DFT results

* tetragonal ordered Zn<sub>0.5</sub>Cd<sub>0.5</sub>O (space group No. 123): DFT-PBE density 7.170 g/cm³, mean distance to the nearest neighbour 2.294 Å, mean distance from Cd to its 6 nearest neighbours 2.299 Å, mean distance from Zn to its 6 nearest neighbours 2.299 Å
* alpha-quartz GeO<sub>2</sub> (space group No. 152), point defect H<sub>O</sub>, 1 in 18: DFT-PBE net spin moment of the cell 1 μB, largest spin moment on one atom 0.163 μB
* γ-TeO<sub>2</sub> (space group No. 19), (001) slab, 8.8 Å film: DFT-PBE electron affinity 4.06 eV
* Ba2F2BrCl (space group P4mm), neutral F vacancy, 24-atom cell: DFT-PBE (remark: doubtful: a missing or small moment may come from starting with too little spin, or none) net spin moment of the cell 0.000 μB, largest spin moment on one atom 0.000 μB
* inverse Heusler Mn2CoAl (space group F-43m), (110) surface, 8.0 Å film: SCAN (remark: doubtful) work function 4.60 eV
* HfZrO4 (space group Pmmn), (010) surface, 3.5 Å film: DFT-PBE ionization potential 5.87 eV
* rhombohedral ScGa<sub>2</sub>AlO<sub>6</sub> (space group No. 146): DFT-PBEsol mean electron mass 0.36 electron masses
* Na3Bi (space group Fm-3m), (110) surface, 8.1 Å film: DFT-PBE work function 3.76 eV
* HfZrCN (space group R3m), (11-20) surface, 6.5 Å film: rev-vdW-DF2 work function 3.64 eV
* tetragonal B<sub>2</sub>Te<sub>5</sub> (space group No. 87), (100) slab, 3.8 Å film: DFT-HSE06 (remark: doubtful: the cell's symmetry or starting geometry may have kept it from a lower structure) work function 5.52 eV
* Ti<sub>3</sub>S<sub>5</sub>Se, point defect V<sub>Ti</sub><sup>0</sup> (next to 5 S and 1 Se) in a sheet, 27-atom cell: GFN1-xTB (tight binding) (remark: doubtful: the average over energy may be far from the value at the Fermi level itself, and can even change the other way) density of states within about 0.4 eV of the Fermi level 0.364 states/eV per atom
* Zr2Ti2CrN5 (space group Immm), (010) surface, 6.5 Å film: DFT-r2SCAN (remark: doubtful: it includes the strain energy of another functional's geometry) surface energy 1.39 J/m²
* orthorhombic In<sub>2</sub>AlGaP<sub>2</sub>As<sub>2</sub> (space group No. 42): PBE0@PBE calculated band gap 2.04 eV
* trigonal ordered SnSe<sub>0.25</sub>S<sub>1.75</sub> (space group No. 156), 2D sheet, 1 layer: PBE+D3(BJ) (remark: doubtful) electron affinity 5.17 eV
* L10 NiPd: DFT-PBEsol density of states within about 0.2 eV of the Fermi level 1.608 states/eV per atom, mean Fermi velocity 2.915 10⁵ m/s, spin polarisation near the Fermi level -73.16 %, shear modulus (Hill average) 82.76 GPa, Young's modulus (Hill average) 219.5 GPa, elastic constant C11 322.2 GPa
* tetragonal CaCuO<sub>2</sub> (space group No. 123), point defect Cu<sub>Ca</sub><sup>0</sup>, 32-atom cell: DFT (LDA) density of states within about 0.4 eV of the Fermi level 0.254 states/eV per atom
* monoclinic Mg<sub>5</sub>Cd<sub>2</sub>O<sub>7</sub> (space group No. 12), point defect V<sub>O</sub><sup>0</sup> (site 3 of 4), 42-atom cell: DFT-PBEsol mean outward shift of the defect site's first shell of neighbours -0.015 Å, largest shift of a host atom 0.679 Å
* monoclinic GeSn<sub>2</sub>N<sub>4</sub> (space group No. 6): DFT-PBEsol mean distance from Sn to its 4 nearest neighbours 2.035 Å
* trigonal MgZn<sub>5</sub>O<sub>6</sub> (space group No. 157): MACE-MPA-0+D3(BJ) (machine-learned potential) shear modulus (Hill average) 39.54 GPa, Young's modulus (Hill average) 108.3 GPa, elastic constant C11 197.9 GPa, elastic constant C12 120.2 GPa, elastic constant C13 102.8 GPa, elastic constant C33 201.6 GPa
* tetragonal LaSi<sub>2</sub>NbO<sub>8</sub> (space group No. 119): r²SCAN+rVV10 energy of formation -3.12 eV per atom
* diamond cubic Si (space group No. 227), (001) slab, 10.9 Å film, hydrogen-capped: DFT-PBEsol ionization potential 4.99 eV
* cubic Cu<sub>2</sub>O (space group No. 224), (111) slab, 4.9 Å film: DFT (LDA) (remark: doubtful: it includes the strain energy of another functional's geometry) surface energy 1.11 J/m²
* cubic ordered K<sub>0.75</sub>Na<sub>0.25</sub>H (space group No. 221): PET-OMAD-S (machine-learned potential) bulk modulus 14 GPa
* rhombohedral NaRhO<sub>2</sub> (space group No. 166): DFT-PBE lattice constant a 3.158 Å, lattice constant c 15.50 Å, density 5.876 g/cm³, mean distance to the nearest neighbour 2.167 Å, mean distance from Na to its 6 nearest neighbours 2.403 Å [lab value: a = 3.097, c = 15.527 Å (diffraction)]